Simulation summary

Ta2PtCu (P4/mmm) | EAM (force field) (remark: doubtful: it relaxed to a cell whose proportions differ from the given one's by over 8%) | V/N 16 Å³ per atom
ordered Ga0.5Al0.5N (P3m1), ordered P3m1 structure with 17% unlike-atom pairs | PBE | V/N 11 Å³ per atom
In2AlP2Sb (I-4m2) | PET-MAD-S 1.6 (machine-learned potential) | V/N 26 Å³ per atom
Nb3MoO8 (C222), [001] axis strained uniaxially by +1.5% | PBEsol | V/N 11 Å³ per atom
zinc-blende ZnS (F-43m) | Stillinger-Weber (force field) | V/N 20 Å³ per atom [experiment: volume 19.09 Å³/atom (diffraction)]
ordered Ga0.75Al0.25As (P-4m2) | r2SCAN+D3(BJ) | V/N 22 Å³ per atom
Ga2AlPAs2 (Imm2), +1% (001) biaxial strain | GFN1-xTB (tight binding) | V/N 23 Å³ per atom
Ag4PdCoSn2 (Pm) | PBE (remark: doubtful: it relaxed to a cell whose proportions differ from the given one's by over 8%) | V/N 18 Å³ per atom
CoZrN2Cl (F222) | PBEsol | V/N 15 Å³ per atom
AgZn (P4/mmm) | MACE-MPA-0 (machine-learned potential) | V/N 16 Å³ per atom [experiment: AgZn (Pm-3m): volume 15.72 Å³/atom (diffraction)]
ordered GaSe0.75S0.25 (R3m), -1.6% (0001) biaxial strain | PBE+D3(BJ) | V/N 23 Å³ per atom
ordered In1.5Ga0.5O3 (R-3) | PBE | V/N 12 Å³ per atom
CoRuNi2Si4 (Pm) | MACE-MPA-0 (machine-learned potential) | V/N 13 Å³ per atom
ZrSnTe4 (P-3m1) | r2SCAN+D3(BJ) | V/N 32 Å³ per atom
InSc3N4 (Pmm2) | PET-OMAD-S (machine-learned potential) | V/N 14 Å³ per atom
Ga3InN4 (P-43m) | PBEsol | V/N 12 Å³ per atom
ordered Zr0.5Ti0.5I4 (C2) | PBE+D3(BJ) | V/N 38 Å³ per atom
Ti2SiO2 (I-4m2) | r2SCAN+rVV10 | V/N 16 Å³ per atom
zinc-blende gallium arsenide (F-43m) | PBE+D3(BJ) | V/N 23 Å³ per atom [experiment: volume 22.59 Å³/atom (diffraction)]
HfTi2TaSi8 (Pm), at 4 gigapascals | r2SCAN | V/N 14 Å³ per atom
Ge3As4 (P63/m) | PET-OMat-S (machine-learned potential) | V/N 28 Å³ per atom
rutile titanium dioxide, +2.4% (110) biaxial strain | PBE | V/N 11 Å³ per atom [experiment: unstrained TiO2 (P42/mnm): volume 10.38 Å³/atom (diffraction)]
LaYAl2O6 (R32), +1.5% biaxial strain in the (10-10) plane | PBE | V/N 11 Å³ per atom
Ti2CoCu (Pm) | PBE | V/N 14 Å³ per atom